HfTeSe (Pnma) by DFT (r2SCAN) => E_f -1.27 eV atom⁻¹
ZrBaN₂ (P4/nmm) by DFT (r2SCAN) => E_f -1.53 eV atom⁻¹
ScCu2GeSi (P4/nmm) by DFT (r2SCAN) => E_f -0.47 eV atom⁻¹
2H-TaS₂ (P6₃/mmc) by rev-vdW-DF2 => E_f -1.13 eV atom⁻¹ [experiment: formation enthalpy -354 kJ/mol (powder, Kubaschewski's thermochemical tables)]
KCu3S2 (C2/m) by DFT (r2SCAN) => E_f -0.55 eV atom⁻¹
Rb5TeCl3 (R3m) by r²SCAN+rVV10 => E_f -1.85 eV atom⁻¹
potarite (PdHg) (P4/mmm) by DFT (r2SCAN) => E_f -0.23 eV atom⁻¹ [experiment: formation enthalpy -11.3 kcal/mol, or -0.245 eV/atom]
PdBaH (P2₁/c) by DFT (r2SCAN) => E_f -0.58 eV atom⁻¹
IrNi₃Co₂P₃ (Amm2) by DFT (LDA) => E_f -0.64 eV atom⁻¹
Ga₃Cu₅S₇ (P1) by DFT (r2SCAN) => E_f -0.56 eV atom⁻¹
Sn₂GaNb₅ (I4/mcm) by DFT (r2SCAN) => E_f -0.31 eV atom⁻¹
SrOHCl (P6₃mc) by DFT (r2SCAN) => E_f -2.35 eV atom⁻¹
V3AsN (Cmcm) by DFT-PBEsol => E_f -0.88 eV atom⁻¹
Yb2Cu2In (P4/mbm) by DFT (r2SCAN) => E_f -0.36 eV atom⁻¹
ordered Cd₀.₈Zn₀.₂ (P3̄m1) by r²SCAN+rVV10 => E_f 0.06 eV atom⁻¹
MgAg₃CsTe₃ (Pmm2) by r²SCAN+rVV10 => E_f -0.58 eV atom⁻¹
ordered Hf₀.₅Ti₀.₅N (I4₁/amd) by DFT (r2SCAN) => E_f -1.89 eV atom⁻¹
Ca3Ti2O7 (Cmc21) by DFT (r2SCAN) => E_f -3.40 eV atom⁻¹ [experiment: formation enthalpy -3950.5 kJ/mol (298 K)]
Tl₃SeBr (Pnma) by DFT (r2SCAN) => E_f -0.65 eV atom⁻¹
MoSeBr (F4̄3m) by r²SCAN+rVV10 => E_f -0.76 eV atom⁻¹
Ga₃Rh₃Ge₄ (I4̄2m) by DFT (r2SCAN) => E_f -0.40 eV atom⁻¹
ScGaTe3 (P63/mcm) by DFT (r2SCAN) => E_f -0.80 eV atom⁻¹
MnP-type WP, spin polarisation off by DFT (r2SCAN) => E_f -0.39 eV atom⁻¹
Ti2Hg2N (P-3m1) by DFT (r2SCAN) => E_f -0.90 eV atom⁻¹